Simulation summary

GGA-PBEsol gives AlN (aluminum nitride) [Fm3̄m] an ε_∞ (isotropic average) of 5.170, a n_avg (long-wavelength limit, mean over directions) of 2.274 and an optical anisotropy Δn (n_e − n_o) of 0.000. Experimentally, AlN (P63mc) has an electronic permittivity of 4.6. Experimentally, AlN (wurtzite, P63mc) has a refractive index of 2.2 (300 K).
GGA-PBEsol gives CsCl₃ (cesium chloride) [R3̄m] an ε_∞ (isotropic average) of 3.412, a n_avg (long-wavelength limit, mean over directions) of 1.847 and an optical anisotropy Δn (n_e − n_o) of 0.643.
SOGGA11 gives K₂BeGeTe₄ [I4̄] (+2% isotropic strain within the (001) plane) an ε_∞ (isotropic average) of 7.045 and a n_avg (long-wavelength limit, mean over directions) of 2.654.
r²SCAN+D3(BJ)-ATM predicts that YIn₅O₉ (yttrium indium oxide) [Cm] has an ε_∞ (isotropic average) of 4.613 and a n_avg (long-wavelength limit, mean over directions) of 2.148.
r²SCAN+D3(BJ) predicts that thortveitite-type In₂Ge₂O₇ [C2/m] has an ε_∞ (isotropic average) of 3.573 and a n_avg (long-wavelength limit, mean over directions) of 1.890.
LDA predicts that Cs2NaGaH6 [Fm-3m] (on the lattice of Cs2NaInH6) (remark: doubtful) has an ε_∞ (isotropic average) of 4.353 and a n_avg (long-wavelength limit, mean over directions) of 2.086.
PBEsol+D3(BJ) predicts that Cs₂LiTlCl₆ (cesium lithium thallium chloride) [Fm3̄m] has an ε_∞ (isotropic average) of 3.487, a n_avg (long-wavelength limit, mean over directions) of 1.867 and an optical anisotropy Δn (n_e − n_o) of 0.000.
GGA-PBEsol predicts that Al4SnSiSe2 [I-4] (remark: doubtful) has an ε_∞ (isotropic average) of 12.08 and a n_avg (long-wavelength limit, mean over directions) of 3.476.
r²SCAN+D4 predicts that CaBi₂S₄ (calcium bismuth sulfide) [C2/m] has an ε_∞ (isotropic average) of 6.719 and a n_avg (long-wavelength limit, mean over directions) of 2.592.
GGA-PBEsol predicts that YIn₃Cu₄O₈ (yttrium indium copper oxide) [R3̄m] (remark: doubtful) has an ε_∞ (isotropic average) of 5.462, a Tr(κ_L)/3 at 300 K of 9.654 W m-1 K-1, an in-plane (⊥ c) lattice thermal conductivity at 300 K of 8.401 W m-1 K-1, a lattice thermal conductivity κ_L along c at 300 K of 12.16 W m-1 K-1, an isotopically pure lattice thermal conductivity κ_pure at 300 K, averaged over x, y and z of 9.749 W m-1 K-1 and a n_avg (long-wavelength limit, mean over directions) of 2.337.
GGA-PBEsol gives Na2InGaH4 [Amm2] (+2.4% uniaxial strain along [001]) (remark: doubtful: two programs disagree under PBEsol) an ε_∞ (isotropic average) of 7.440 and a n_avg (long-wavelength limit, mean over directions) of 2.728.
GGA-PBEsol gives lithium niobate-type ZnGeO₃ an ε_∞ (isotropic average) of 4.849, a n_avg (long-wavelength limit, mean over directions) of 2.202 and an optical anisotropy Δn (n_e − n_o) of -0.021.
r²SCAN+D4 predicts that Ag2InAlSeS3 [P1] has an ε_∞ (isotropic average) of 6.077 and a n_avg (long-wavelength limit, mean over directions) of 2.465.
SOGGA gives MgZn₅Se₆ (magnesium zinc selenide) [P3m1] an ε_∞ (isotropic average) of 6.875, a n_avg (long-wavelength limit, mean over directions) of 2.622 and an optical anisotropy Δn (n_e − n_o) of -0.007.
GGA-PBEsol gives Bi₂O₂S [Pnnm] (pressurized to 16 GPa) (remark: doubtful) an ε_∞ (isotropic average) of 11.39 and a n_avg (long-wavelength limit, mean over directions) of 3.374.
GGA-PBEsol predicts that BaMg2Pb3S6 [C2/m] (remark: doubtful) has an ε_∞ (isotropic average) of 8.795 and a n_avg (long-wavelength limit, mean over directions) of 2.966.
GGA-PBEsol gives Zn₂SbBr [I4̄2d] (remark: doubtful) an ε_∞ (isotropic average) of 8.737 and a n_avg (long-wavelength limit, mean over directions) of 2.956.
r²SCAN predicts that BaCa₈As₆ (barium calcium arsenide) [R3̄] has an ε_∞ (isotropic average) of 6.710 and a n_avg (long-wavelength limit, mean over directions) of 2.590.
GGA-PBEsol predicts that Rb₂CaMgAs₂ (rubidium calcium magnesium arsenide) [P4̄m2] (remark: doubtful) has an ε_∞ (isotropic average) of 6.562 and a n_avg (long-wavelength limit, mean over directions) of 2.562.
r²SCAN+D3(BJ) predicts that MgZn₂S₃ (magnesium zinc sulfide) [Cmc2₁] has an ε_∞ (isotropic average) of 4.766 and a n_avg (long-wavelength limit, mean over directions) of 2.183.
GGA-PBEsol gives Y₃Sc₂Ga₂N₇ (yttrium scandium gallium nitride) [R3̄m] (remark: doubtful) an ε_∞ (isotropic average) of 10.57, a Tr(κ_L)/3 at 300 K of 4.196 W m-1 K-1, an in-plane (⊥ c) lattice thermal conductivity at 300 K of 4.674 W m-1 K-1, a lattice thermal conductivity κ_L along c at 300 K of 3.240 W m-1 K-1, an isotopically pure lattice thermal conductivity κ_pure at 300 K, averaged over x, y and z of 4.201 W m-1 K-1 and a n_avg (long-wavelength limit, mean over directions) of 3.251.
GGA-PBEsol predicts that LiLa₂AuO₂Se₂ [P4̄m2] (+0.8% isotropic strain within the (001) plane) (remark: doubtful) has an ε_∞ (isotropic average) of 7.921 and a n_avg (long-wavelength limit, mean over directions) of 2.814.
SOGGA predicts that RbHgAlF₆ (rubidium mercury aluminum fluoride) [P312] has an ε_∞ (isotropic average) of 2.154, a n_avg (long-wavelength limit, mean over directions) of 1.468 and an optical anisotropy Δn (n_e − n_o) of -0.102.
r²SCAN gives CsAuH₃ (cesium gold hydride) [I4/mmm] an ε_∞ (isotropic average) of 3.936, a n_avg (long-wavelength limit, mean over directions) of 1.984 and an optical anisotropy Δn (n_e − n_o) of -0.099.
LDA predicts that beta-Ca₃N₂ (remark: doubtful) has an ε_∞ (isotropic average) of 6.909 and a n_avg (long-wavelength limit, mean over directions) of 2.628.
GGA-PBEsol predicts that CsIrTe₂ (cesium iridium telluride) [R3̄m] (+2.25% axial strain along [0001] at fixed cross-section) (remark: doubtful) has an ε_∞ (isotropic average) of 13.31 and a n_avg (long-wavelength limit, mean over directions) of 3.648.
GGA-PBEsol predicts that Na2GeCl4 [Cmmm] has an ε_∞ (isotropic average) of 3.219 and a n_avg (long-wavelength limit, mean over directions) of 1.794.
r²SCAN gives Ba₃Sr₂N₂S₂ [Cm] (remark: doubtful) an ε_∞ (isotropic average) of 5.556 and a n_avg (long-wavelength limit, mean over directions) of 2.357.
GGA-PBEsol gives Ga₂AlAs₃ (gallium aluminum arsenide) [C222] (remark: doubtful) an ε_∞ (isotropic average) of 12.22, a Tr(κ_L)/3 at 300 K of 26.70 W m-1 K-1, an isotopically pure lattice thermal conductivity κ_pure at 300 K, averaged over x, y and z of 27.01 W m-1 K-1 and a n_avg (long-wavelength limit, mean over directions) of 3.496.
r²SCAN predicts that AgAlSTe [Cc] has an ε_∞ (isotropic average) of 6.505 and a n_avg (long-wavelength limit, mean over directions) of 2.550.
AM05 predicts that gamma-TeO₂ has an ε_∞ (isotropic average) of 4.894 and a n_avg (long-wavelength limit, mean over directions) of 2.212. In the lab, TeO2 (P41212) shows a refractive index of 2.35. In the lab, TeO2 (alpha, tetragonal paratellurite, P41212) shows an electronic permittivity of 5.38 (single crystal, along c, 300 K, FT-IR reflectance).
r²SCAN+D3(BJ)-ATM gives SrCaBi₂O₆ (strontium calcium bismuth oxide) [R3] (-2.25% biaxial (101̄0) strain at constant perpendicular cell length) an ε_∞ (isotropic average) of 4.603 and a n_avg (long-wavelength limit, mean over directions) of 2.146.